Formula, experimental value, Theory, Remark, Highest-frequency Γ mode without LO–TO splitting [cm-1]
B1 CaS, "highest zone-centre phonon 229 cm⁻¹ (single crystal, infrared reflection)", PET-OMat-S (machine-learned potential), without LO-TO splitting, 217
fluorite-type LaH₂, -, r²SCAN, without LO-TO splitting, 963